DFT results

1. Pd6GeSi2 in P-62m: HSE06 hybrid DFT computed E_gap 0.00 eV
2. OsPt₄ in #87: r2SCAN meta-GGA computed E_gap 0.00 eV
3. zinc-blende InSb, ε_[110] = +3.6%, uniaxial: SCAN (remark: doubtful: the gap is so narrow that the bands may be crossed or inverted) computed direct gap E_g,dir 0.056 eV; vs experiment: unstrained InSb (F-43m): band gap = 0.16 eV
4. Sc3Sn in P63/mmc, on the lattice of Ti3Sn: r²SCAN+SOC near-Fermi-level density of states (DOS, window half-width ≈ 0.2 eV) 1.484 states/eV per atom
5. Rb2In4IClBr4 in Cmmm: mBEEF enthalpy of formation -1.17 eV per atom
6. Ti₃C₂P in #194: DFT-LDA average volume per atom 11.2 Å³/atom
7. ordered Ba₀.₇₅Ca₀.₂₅Te in #123: PET-OMAD-S+D3(BJ) (machine-learned potential) VRH shear modulus G 18.97 GPa, Hill-averaged Young's modulus 48.56 GPa, stiffness matrix element C11 61.39 GPa, stiffness matrix element C12 41.38 GPa, stiffness matrix element C13 7.85 GPa, stiffness matrix element C33 94.41 GPa
8. PdCuSi₂ in #123: SCAN+rVV10 (remark: doubtful) avg. Fermi velocity v_F 8.074 10⁵ m/s